| Formula | Space group | Functional | Remark | Result | experiment |
|---|---|---|---|---|---|
| Tl2CaPb2Cu2O8 | I4/mmm | r2SCAN meta-GGA | - | formation energy -1.2 eV per atom | - |
| BLiO2 | #92 | r2SCAN meta-GGA | - | density 2.87 g/cm³; energy above competing phases 14 meV/atom; cohesive energy 5.91 eV/atom | BLiO2 (phase not stated): density 2.18 g/cm³ (298 K, monoclinic) |
| K2CO3 | P21/c | r2SCANh | - | volume 15 Å³ per atom | volume 15.66 Å³/atom (diffraction) |
| InNa5S4 | #18 | r2SCAN+rVV10 | - | formation energy -1.2 eV per atom | - |
| MoO6Ra2W | #139 | r2SCAN+U | - | bulk modulus 162 GPa | - |
| BaMnO5P | #12 | r2SCAN+U | - | density 4.30 g/cm³; energy above competing phases 110 meV/atom | - |
| K3SbSe4 | #161 | HSEsol | - | volume 32 Å³ per atom | volume 31.74 Å³/atom (diffraction) |
| Dy4S4Te3 | #12 | HSE06 hybrid DFT | 4f levels left out | computed band gap 2.1 eV | - |
| AsB2NaO6 | #1 | r2SCAN meta-GGA | - | net magnetic moment 0.0 μB per atom | - |
| Zn2MnI6 | P2/c | r2SCAN+U+rVV10 | - | largest atomic moment 4.44 μB; magnetisation 0.00 T; lead of parallel spins over the best other order -106 meV per magnetic atom | - |
| fluoborite (BF3Mg3O3) | - | DFT (PBE) | - | density 2.91 g/cm³; energy above competing phases -21 meV/atom; cohesive energy 5.43 eV/atom | density 2.98 g/cm³ (fluoborite, natural mineral) |
| GeNiZn | #127 | r2SCAN meta-GGA | - | density 7.67 g/cm³; energy above competing phases 27 meV/atom; cohesive energy 3.52 eV/atom; states at Fermi level 0.32 per eV per atom | - |
| BrI5Pb3 | #2 | DFT (PBE) | - | volume 67 Å³ per atom | - |
| LiO6V3 | #58 | r2SCAN meta-GGA | - | net magnetic moment 0.4 μB per atom | - |
| Ba2Hg | #139 | r2SCAN meta-GGA | - | density 5.75 g/cm³; cohesive energy 1.95 eV/atom; states at Fermi level 1.02 per eV per atom | - |
| MgIn2S4 | P-3m1 | HSE06 hybrid DFT | - | computed band gap 2.0 eV | - |